Computed values

[optB88-vdW] Mg₄TeS₂Se in Pmm2: elastic Debye temperature = 274.1 K
[LDA] Ga₇AlSe₈ in P3m1 (remark: doubtful: it includes the strain energy of another functional's geometry): formation energy = -0.56 eV/atom
[PET-MAD-S 1.6 (machine-learned potential)] In₂AlGaTe₄ in Cm: volume = 32.6 Å³/atom
[PET-OMAD-S (machine-learned potential)] Mg₆IrCu₂ in P-3m1: shear modulus (Hill average) = 18.22 GPa, Young's modulus (Hill average) = 49.77 GPa, elastic constant C11 = 124.8 GPa, elastic constant C12 = 48.10 GPa, elastic constant C13 = 23.18 GPa, elastic constant C33 = 120.3 GPa
[PBEsol] CsNO₂ in Amm2 (remark: doubtful): hole mass (harmonic mean over directions) = 2.438 m_e
[PBEsol] NbPt₂ in I4/mmm: elastic constant C13 = 177.2 GPa, elastic constant C33 = 489.1 GPa, elastic constant C44 = 97.63 GPa, Poisson's ratio (Hill average) = 0.377
[M08-SO] Li₅NCl₂ in Immm: calculated smallest direct gap = 5.349 eV
[r2SCAN] CsKRb2Li4Te4 in I4mm, -0.75% biaxial strain in the (001) plane: volume = 32.6 Å³/atom
[HSE06] Na₂MgH₄ in I4/mmm (remark: doubtful): hole mass (harmonic mean over directions) = 0.953 m_e
[r2SCAN] Nb₄Pd in Fmmm: lowest optical phonon at the zone centre (negative if imaginary) = 52.80 cm⁻¹
[r2SCAN] AlB2-type HfB2 in P6/mmm: volume = 9.9 Å³/atom; vs lab value: volume = 9.90 Å³/atom (diffraction)
[HISS] In₂BNP₂ in Cm, uniaxial strain ∥ [001]: -0.75%: calculated smallest direct gap = 1.187 eV, energy relative to the unstrained cell = 0.411 meV/atom, uniaxial stress, positive in tension = -1.061 GPa
[optPBE-vdW] Pt₂Se₃Te in P3m1 (remark: without LO-TO splitting): highest zone-center phonon frequency = 205 cm-1
[mBJ] rutile GeO₂: calculated smallest direct gap = 3.726 eV; vs lab value: band gap = 4.68 eV (rutile, 10 K, optical absorption)
[optB88-vdW] YCu₂Al in R-3m: formation energy = -0.41 eV/atom
[PBEsol] LiLuS₂ in I4₁/amd: elastic constant C33 = 83.47 GPa, elastic constant C44 = 36.50 GPa, Poisson's ratio (Hill average) = 0.215, longitudinal speed of sound in a polycrystal = 4.716 km/s, transverse speed of sound in a polycrystal = 2.841 km/s, elastic Debye temperature = 352.0 K
[r2SCAN] SrSnS₃ in C2/m: formation energy = -1.20 eV/atom
[r2SCAN] TiVSi₂ in Pmn2₁: density = 4.654 g/cm³, mean distance to the nearest neighbour = 2.437 Å, lattice constant a = 3.621 Å, lattice constant b = 6.259 Å, lattice constant c = 4.880 Å, mean distance from the V site to its 7 nearest neighbours = 2.519 Å
[PET-MAD-S 1.6 (machine-learned potential)] Sc2Te3 in R-3c: elastic constant C44 = 30.76 GPa, Poisson's ratio (Hill average) = 0.285, longitudinal speed of sound in a polycrystal = 4.052 km/s, transverse speed of sound in a polycrystal = 2.222 km/s, elastic Debye temperature = 235.6 K
[HSE06] BaSr3Au2O4I2 in Cm (remark: doubtful: it includes the strain energy of another functional's geometry): energy of mixing from Ba2AuO2I and Sr2AuO2I in the R-3m structure = 5.703 meV/atom
[r2SCAN] YAgOSe in R-3m (remark: without LO-TO splitting): highest zone-center phonon frequency = 487 cm-1
[r2SCAN] Cd₃Hg₂S₅ in I-4m2: volume = 25.6 Å³/atom
[SOGGA11] Ca₄NBiTe in Cmcm: calculated band gap = 0.85 eV
[PBEsol] MoCo4Rh2Ga in P4/mmm: density of states within about 0.4 eV of the Fermi level = 1.127 states/eV per atom, shear modulus (Hill average) = 132.2 GPa, Young's modulus (Hill average) = 338.9 GPa, elastic constant C11 = 465.8 GPa, elastic constant C12 = 114.4 GPa, elastic constant C13 = 195.5 GPa